DFT results

ZrRh4Ir (F-43m) by r2SCAN => density 12.51 g/cm3, energy relative to competing phases 338 meV/atom, cohesion energy 5.93 eV atom⁻¹, DOS at EF 1.41 per eV per atom
rock-salt BaSe, no spin by r2SCAN => density 4.89 g/cm3, cohesion energy 4.67 eV atom⁻¹ [measured: BaSe (Fm-3m): cohesive energy = 186 kcal/mol (six-coordinate structure); BaSe (cubic, Fm-3m): density = 5.02 g/cm³ (298 K)]
PrZn3MnN4 (P2/m) by r2SCAN (remark: 4f moments left out) => maximum local magnetic moment 3.37 μ_B, volume magnetization μ0M 0.00 T, abs((N_↑ − N_↓)/(N_↑ + N_↓)) at EF 0.00 %, energy of the lowest non-ferromagnetic order relative to the ferromagnetic state -90 meV per magnetic atom
ZrSn2O6 (Pbcn) by r2SCAN+rVV10 => density 6.45 g/cm3, energy relative to competing phases 39 meV/atom, cohesion energy 5.86 eV atom⁻¹
Sr3Co2O5Br2 (C2) by HSE06+D3 => magnetic moment 0.0 Bohr magnetons per atom
Bi2Se3 (R-3c) by r2SCAN+rVV10 => atomic volume 31 Å^3/atom [measured: Bi2Se3 (R-3m): volume = 28.38 Å³/atom (diffraction)]
Fe5Ta3O15 (C2/c), (111) surface by r2SCAN => surface formation energy 0.9 J/m^2
NiMnF4 (I41md) by r2SCAN+U => maximum local magnetic moment 4.21 μ_B, volume magnetization μ0M 0.00 T, energy of the lowest non-ferromagnetic order relative to the ferromagnetic state -25 meV per magnetic atom
Mn4CN (P4122) by r2SCAN+rVV10 => magnetic moment 0.0 Bohr magnetons per atom
MnO2 (I4/m) by r2SCAN+U => bulk modulus B 139 GPa [measured: MnO2 (phase not stated): bulk modulus = 340 GPa (polycrystal, adiabatic, Birch-Murnaghan fit, initial density 4.31 g/cm3, shock-wave Hugoniot)]
LaTaON2 (Pna21) by r2SCANh => enthalpy of formation -2.3 eV atom⁻¹
Ti3FeN (Pm-3m), double counting: fixed, bands: r2scan, kelvin: 600 by r2SCAN+DMFT at 600 K with a fixed double counting => magnetic-ion PDOS normalized to the total DOS at the poorer DMFT gap edge (0 when the gap is absent or determined by a wide band) 0.00 %
half-Heusler ZrRuSb(110) surface by r2SCAN => work function φ 3.9 eV
La2CoSb3 (P4mm) by r2SCAN+rVV10 => density 6.96 g/cm3, energy relative to competing phases 155 meV/atom, cohesion energy 4.53 eV atom⁻¹, DOS at EF 0.46 per eV per atom
Ti6GaAl (Fm-3m) by r2SCAN => bulk modulus B 111 GPa
BaFe3AsO7 (R-3m) by r2SCAN+U => enthalpy of formation -1.9 eV atom⁻¹
chalcopyrite BeSiN2 (I-42d) by HSE06 => calculated band gap 4.9 eV
NdFeTe3 (Cmcm) by r2SCAN+rVV10 => atomic volume 32 Å^3/atom
CdBr2Cl3(-112) surface (P-1) by r2SCAN+rVV10 => surface formation energy 0.2 J/m^2
Cs4Na2Cu4CoAlF24 (P1) by r2SCAN+U => maximum local magnetic moment 3.06 μ_B, volume magnetization μ0M 0.09 T, energy of the lowest non-ferromagnetic order relative to the ferromagnetic state -65 meV per magnetic atom
CrTiNb8O7 (P4/mmm) by PBEsol => enthalpy of formation -1.7 eV atom⁻¹
cubic PrH3(111) surface by r2SCAN => surface formation energy 0.6 J/m^2
CaPt5In2 (I4/mmm) by r2SCAN => density 14.92 g/cm3, cohesion energy 4.99 eV atom⁻¹, DOS at EF 0.262 per eV per atom
AlGeBi (I4/mmm) by r2SCAN+rVV10 => magnetic moment 0.0 Bohr magnetons per atom